Simulation summary

Q: What does GGA-PBEsol give for AgAuSn$_{3}$ in C2 ([100] axis strained uniaxially by +1.5%)?
A: The V/N is 23 Å^3/atom.

Task: estimate the GGA-PBEsol result for CoPd$_{3}$Si$_{8}$ in Cmmm.
Answer: V/N 15 Å^3/atom

Task: estimate the AM05 result for I$_{3}$Li$_{2}$ in R$\bar{3}$c (at p = 8 GPa).
Answer: V/N 23 Å^3/atom

Task: estimate the GGA-PBE result for Pb2TiSiO6 in P4/mmm.
Answer: V/N 11 Å^3/atom

Task: estimate the LDA result for BaSrHfTiO6 in Pmm2 (-4.5% biaxial strain in the (001) plane).
Answer: V/N 12 Å^3/atom

Q: What does PET-MAD-S 1.6 (machine-learned potential) give for AgGaOS in Pmm2 ((010) in-plane biaxial strain of -3.6%)?
A: The V/N is 17 Å^3/atom.

Q: What does PET-MAD-S 1.6 (machine-learned potential) give for Nb$_{3}$Se$_{8}$W in Cmmm (at p = 6 GPa)?
A: The V/N is 22 Å^3/atom.

Q: What does r²SCAN give for ordered Sn$_{0.5}$Ge$_{0.5}$N in I$\bar{4}$2d?
A: The V/N is 14 Å^3/atom.

Q: What does PET-OMAD-S (machine-learned potential) give for LaIn3 in Pm-3m?
A: The V/N is 26 Å^3/atom.

Task: estimate the rev-vdW-DF2 result for Ge$_{2}$InSbTe$_{5}$ in P3m1.
Answer: V/N 30 Å^3/atom

Task: estimate the r²SCAN result for HfMgO$_{8}$Ta$_{2}$ in P2.
Answer: V/N 12 Å^3/atom

Q: What does rigid-ion Morse (force field) give for ordered Sr$_{0.5}$Ca$_{0.5}$TiO$_{3}$ in I$\bar{4}$2m ((001) in-plane biaxial strain of -1.6%)?
A: The V/N is 12 Å^3/atom.

Task: estimate the rev-vdW-DF2 result for ordered CdS$_{0.25}$Se$_{0.5}$Te$_{0.25}$ in P4mm.
Answer: V/N 24 Å^3/atom

Q: What does GGA-PBE give for ordered Hg$_{0.5}$Zn$_{0.5}$Se$_{0.5}$Te$_{0.5}$ in R3m?
A: The V/N is 30 Å^3/atom.

Q: What does r²SCAN give for Cu2InAlO4 in P-3m1 (+2.4% uniaxial strain along [1-100])?
A: The V/N is 12 Å^3/atom.

Task: estimate the GGA-PBEsol result for ordered W$_{0.375}$Mo$_{0.625}$N in P3m1.
Answer: V/N 10 Å^3/atom

Task: estimate the SevenNet-l3i5 (machine-learned potential) result for Co$_{7}$Mo$_{3}$Nb$_{2}$W in R3m.
Answer: V/N 13 Å^3/atom

Task: estimate the r²SCAN result for GeSiSn in Imm2 ([100] axis strained uniaxially by +2%).
Answer: V/N 26 Å^3/atom

Q: What does GGA-PBEsol give for cubic BaTiO3 in Pm-3m (at 3 GPa)?
A: The V/N is 12 Å^3/atom.
Experimentally, BaTiO3 (Pm-3m) at ambient pressure has a volume of 12.87 Å³/atom (diffraction).

Task: estimate the GGA-PBEsol result for Hf2N2O in I4/mmm.
Answer: V/N 17 Å^3/atom

Task: estimate the GGA-PBE result for In$_{3}$O$_{6}$Sc in R3.
Answer: V/N 13 Å^3/atom

Q: What does GFN1-xTB (tight binding) give for open-framework silicon (Si24)?
A: The V/N is 24 Å^3/atom.
Measurements on Si (Fd-3m) find a volume of 20.02 Å³/atom (298 K, diffraction).

Q: What does GGA-PBEsol give for MnTe in P63/mmc (+1.2% biaxial strain in the (0001) plane)?
A: The V/N is 22 Å^3/atom.
In the lab, unstrained MnTe (Fm-3m) shows a volume of 26.73 Å³/atom (diffraction).

Q: What does rigid-ion Morse (force field) give for MgTiGeO5 in Amm2 (-1.2% biaxial strain in the (010) plane)?
A: The V/N is 11 Å^3/atom.